Within r2SCAN+rVV10, CsCu$_{2}$I$_{3}$ (Cmcm) is found to have a cohesive energy E$_{coh}$ of 2.96 eV atom⁻¹. rock-salt CsF was studied in BLYP, where its volume equals 30.0 Å^3/atom. Experiment gives it a volume of 27.11 Å³/atom (diffraction). Mn$_{7}$SiO$_{12}$ (I4$_{1}$/acd) was studied in PBE+D3 (remark: D3 may have made this false), where its Mn spin moment equals 3.90 Bohr magnetons. VAu2 (Cmcm) was studied in revPBE+D3, where its ΔE$_{f}$ equals -0.02 eV atom⁻¹. Ag$_{2}$VI$_{3}$O$_{11}$ (Pbca) was studied in RPBE (remark: it relaxed far from the starting structure), where its calculated E$_{g}$ equals 1.57 eV. CsBi$_{3}$Se$_{5}$ (Pnma) was studied in LAK, where its volume equals 35.0 Å^3/atom. Experiment gives it a volume of 32.86 Å³/atom (293 K, diffraction). CsCl-type YCu was studied in optB86b-vdW, where its a-axis lattice constant equals 3.448 angstrom. As measured, YCu (Pm-3m) has a = 3.477 Å (300 K). Within r2SCAN+U, alpha-MnMoO$_{4}$ (C2/m) is found to have a Mn spin moment of 4.16 Bohr magnetons. Within r2SCAN+D4, lithium nitrate (R-3c, no. 167) is found to have a ΔE$_{f}$ of -1.07 eV atom⁻¹. In the lab, it shows a formation enthalpy of -482.9 kJ/mol (298.15 K, National Bureau of Standards evaluation of thermochemical measurements). brannerite-type MgV$_{2}$O$_{6}$ was studied in PBEsol, where its volume equals 11.0 Å^3/atom. Experiment gives it a volume of 11.28 Å³/atom (diffraction). orthorhombic Bi$_{2}$S$_{3}$ was studied in r2SCAN+D4 (remark: without LO-TO splitting), where its highest phonon wavenumber at q = 0 (without LO–TO splitting) equals 306 cm^-1. Within r2SCAN0, Sr$_{2}$(VO)$_{3}$(SeO$_{3}$)$_{5}$ (Pnma) is found to have a calculated E$_{g}$ of 5.33 eV.